Calculated properties

formula & space group & case & functional & remark & result & experimental value \\
\hline
orthorhombic Nb4Au & Fmmm & uniaxial strain ε = +2.4% along [001] & r2SCAN & - & longest Au–X distance (X = first-shell neighbor) 3.397 Å; average Poisson strain -0.803 % & - \\
CuZnInO3 & P3m1 & - & r2SCAN+rVV10 & - & electronic DOS in a window of about ±0.2 eV centered on the Fermi energy 0.815 states/eV per atom & - \\
monoclinic YLuMg2P2O2 & P2/m & - & PBEsol & - & hole effective mass mh* harmonically averaged over directions 0.594 m₀; optical transition energy (median) 4.960 eV & - \\
monoclinic AuSi4As2 & C2/m & - & optB88-vdW & doubtful: it includes the strain energy of another functional's geometry & ΔEf 0.20 eV per atom & - \\
Ta2WMo6 & C2/m & -2% uniaxial strain along [001] & EAM (force field) & - & E_strained − E_unstrained 6.141 meV per atom; tension-positive uniaxial stress -6.097 GPa & - \\
AgAlO2 & P63/mmc & - & WC & - & volume per atom 11.1 Å³/atom & volume = 11.09 Å³/atom (diffraction) \\
Ag3HfF7 & Cm & - & r2SCAN & - & calculated band gap 1.93 eV & - \\
tetragonal CaZnSiGeN4 & I-4 & - & HSE06 & - & calculated lowest direct bandgap 3.960 eV & - \\